| crystal | space group | case | method | remark | result | measured |
|---|---|---|---|---|---|---|
| RhScZn4 | F-43m | uniaxial [001] strain of -1.2% | sX-LDA | - | calculated Eg 0.19 eV | - |
| Ga6NP4As | P3m1 | - | rev-vdW-DF2 | - | formation energy -0.29 eV atom⁻¹ | - |
| ordered BeCd0.5Zn0.5O2 | P3m1 | - | GGA-PBEsol | - | volume 10.0 Å³ per atom | - |
| As2BaNa4 | R-3m | - | GGA-PBEsol | doubtful | static dielectric constant κ 23.6 | - |
| CdHgMgS3 | Imm2 | - | r²SCAN | - | theoretical density 4.869 g/cc; avg. NN distance rNN 2.502 angstrom; lattice parameter along the a axis 4.130 angstrom; unit-cell parameter b 4.132 angstrom; lattice parameter c 17.33 angstrom; Cd-site bond length averaged over the 4 nearest neighbours 2.543 angstrom | - |
| Pt2Ta | Cmcm | uniaxial [100] strain of -0.75% | OFR2 | - | volume 15.9 Å³ per atom | unstrained Pt2Ta (Cmcm): volume 15.90 Å³/atom (diffraction) |
| Ni5Sc | F-43m | -0.8% biaxial strain parallel to (111) | r²SCAN | - | frequency of the lowest Γ-point optical mode (negative values denote imaginary frequencies) 105.2 cm^-1 | - |
| RbHgGaF6 | P312 | - | GGA-PBEsol | doubtful | hole eff. mass (directional harmonic avg.) 5.964 mₑ | - |
| Hf3InZn2 | P4/mmm | uniaxial [001] strain of -0.5% | WC | - | N(E) within ~0.2 eV of EF 0.775 states/eV per atom | - |
| Co2Pt2NiAl | P4mm | - | EAM (force field) | doubtful: it relaxed to a cell whose proportions differ from the given one's by over 8%; without LO-TO splitting | highest Γ-point phonon frequency 289 cm^-1 | - |
| Sr2Ag2MgO2Se2 | I4/mmm | - | r²SCAN | - | volume 18.5 Å³ per atom | - |
| CoMo2Rh | Pmmm | uniaxial [001] strain of +3.6% | HSE | - | calculated Eg 0.00 eV | - |
| AsCo2SiY | Fmm2 | - | HSE | - | calculated Eg 0.00 eV | - |
| CuPd3 | Pmm2 | - | HSE | without LO-TO splitting | highest Γ-point phonon frequency 219 cm^-1 | - |
| As5B3GaIn | Cm | - | MACE-MPA-0 (machine-learned potential) | - | formation energy 0.10 eV atom⁻¹ | - |
| BiK4Pb2Sb3 | Cm | - | PET-MAD-S 1.6 (machine-learned potential) | - | incompressibility 13 GPa | - |
| Nb5Ta | Cmmm | - | r²SCAN | - | electron-phonon coupling parameter 1.470; electron mean free path at 300 K 2.227 nm | - |
| Cl6Cs2Ge | Fm-3m | - | HISS | - | calculated Eg 4.18 eV | - |
| ordered MgS0.25Se0.25Te0.5 | P3m1 | - | r²SCAN | - | formation energy -1.27 eV atom⁻¹ | - |
| chalcopyrite MgN2Si | I-42d | - | evGW0@r²SCAN | - | calculated Eg 5.10 eV | MgN2Si (Pna21): band gap 5.6 eV (X-ray emission and absorption) |
| CdCu2GeSTe3 | Cm | - | HSE | doubtful | electron band mass 0.11 mₑ | - |
| AuInTe4 | C2/m | - | HSE | without LO-TO splitting | highest Γ-point phonon frequency 184 cm^-1 | - |
| CuMo2Ti | F-43m | - | TPSS | - | N(E) within ~0.2 eV of EF 1.140 states/eV per atom; Fermi velocity averaged over the Fermi surface 2.470 10⁵ m/s | - |
| Ca2Pt3Si | R-3m | - | PET-MAD-S 1.6 (machine-learned potential) | - | C44 42.01 GPa; Poisson's ratio νH in the Hill approximation 0.277; aggregate compressional wave velocity VP 4.382 km/s; transverse elastic wave velocity in the polycrystal 2.432 km/s; Debye temperature ΘD from the average sound velocity 308.1 K | - |
| CoRu5Ta2 | I4/mmm | - | SevenNet-0 (machine-learned potential) | - | shear modulus (VRH average) 38.96 GPa; Young's modulus (Voigt–Reuss–Hill average) 111.4 GPa; max. Γ phonon freq. (computed cell) 234.6 cm^-1; mixing enthalpy with respect to Pm-3m TaCo3 and Pm-3m TaRu3 32.95 meV/atom; Poisson's ratio νH in the Hill approximation 0.430; aggregate compressional wave velocity VP 4.896 km/s | - |
| BaGeN2 | P4/nmm | - | r²SCAN | - | volume 15.5 Å³ per atom | - |
| Sn2Ge4SiC | Fmm2 | +0.8% uniaxial strain along [001] | GGA-PBEsol | without LO-TO splitting | highest Γ-point phonon frequency 547 cm^-1 | - |
| HgNi | Pm-3m | - | HSE | - | N(E) within ~0.2 eV of EF 0.396 states/eV per atom; Fermi velocity averaged over the Fermi surface 8.804 10⁵ m/s | - |
| FeAuF6 | R-3 | -0.8% biaxial strain in the (10-10) plane | MACE-MPA-0 (machine-learned potential) | without LO-TO splitting | highest Γ-point phonon frequency 619 cm^-1 | - |
| beta-HgS | F-43m | +1% biaxial strain in the (001) plane | PET-OMAD-S+D3(BJ) (machine-learned potential) | without LO-TO splitting | highest Γ-point phonon frequency 185 cm^-1 | HgS (F-43m): highest zone-centre phonon 177 cm⁻¹ (film, optical spectra) |
| ordered Mg0.5Zn0.5Sr | Fm-3m | - | WC | without LO-TO splitting | highest Γ-point phonon frequency 187 cm^-1 | - |
| AuGeMgSiSr | C222_1 | - | HSE12+SOC | - | N(E) within ~0.4 eV of EF 0.190 states/eV per atom; mixing enthalpy with respect to I-4m2 SrMgAuSi2 and I-4m2 SrMgAuGe2 -0.909 meV/atom | - |